{"formula": "Ge2SiN4", "sg": "Pm, no. 6", "case": "neutral N vacancy (site 8 of 8), cell size N_atoms = 42", "xc": "r2SCAN meta-GGA", "maximum local spin moment [Bohr magnetons]": 0.067}
{"formula": "LiH2N", "sg": "C2, no. 5", "case": "neutral H vacancy (site 2 of 2), cell size N_atoms = 32", "xc": "DFT (PBEsol)", "remark": "doubtful: two programs disagree under PBEsol", "maximum local spin moment [Bohr magnetons]": 0.544}
{"formula": "Al4SbAs3", "sg": "P-43m", "case": "neutral Al-on-As antisite, 32-atom cell", "xc": "r2SCAN meta-GGA", "maximum local spin moment [Bohr magnetons]": 0.163}
{"formula": "HfVO4", "sg": "F222, no. 22", "xc": "DFT (PBE)", "maximum local spin moment [Bohr magnetons]": 0.993}
{"formula": "MnFeGa2F10", "sg": "C2/m, no. 12", "xc": "PBE+U", "maximum local spin moment [Bohr magnetons]": 4.702}
{"formula": "TiV3O8", "sg": "P2/m, no. 10", "xc": "HSE06 hybrid DFT", "maximum local spin moment [Bohr magnetons]": 0.872}
{"formula": "corundum vanadium trioxide(0001) surface", "sg": "R-3c, no. 167", "case": "4.7 Å thin film", "xc": "DFT (PBEsol)", "remark": "doubtful", "maximum local spin moment [Bohr magnetons]": 1.887}
{"formula": "cobalt blue (CoAl2O4)", "xc": "r2SCAN meta-GGA", "maximum local spin moment [Bohr magnetons]": 2.432, "measured": "ordered moment = 1.9 μB (spinel, for Co, 3 K, neutron powder diffraction)"}
{"formula": "Ni2Ag3", "case": "film with its surfaces parallel to the (100) planes, ~8 Å thick, outermost Ag replaced by Cu", "xc": "DFT (PBE)", "maximum local spin moment [Bohr magnetons]": 0.217}
{"formula": "copper chromium diselenide", "sg": "R3m, no. 160", "xc": "r2SCAN meta-GGA", "maximum local spin moment [Bohr magnetons]": 3.131}
{"formula": "Hf4Sn12PS31", "sg": "R3m, no. 160", "xc": "r2SCAN+D3(BJ)", "maximum local spin moment [Bohr magnetons]": 0.396}
{"formula": "manganese monosulfide", "sg": "R-3m, no. 166", "xc": "DFT (PBEsol)", "maximum local spin moment [Bohr magnetons]": 3.974, "measured": "MnS (α, Fm-3m): ordered moment = 5 μB (for Mn, 4.2 K)"}
{"formula": "ZnCr2O4", "sg": "Fd-3m", "xc": "PW91", "remark": "not the ground state", "maximum local spin moment [Bohr magnetons]": 2.709}
{"formula": "GeSn3Si2N8", "sg": "C2, no. 5", "case": "neutral Sn vacancy (site 2 of 2), cell size N_atoms = 28", "xc": "DFT (PBEsol)", "remark": "doubtful", "maximum local spin moment [Bohr magnetons]": 0.514}
{"formula": "NbTiO4", "sg": "P4/mmm, no. 123", "xc": "DFT (PBE)", "maximum local spin moment [Bohr magnetons]": 0.389}
{"formula": "TiTaO4", "sg": "Cmmm, no. 65", "xc": "MS2", "maximum local spin moment [Bohr magnetons]": 0.462}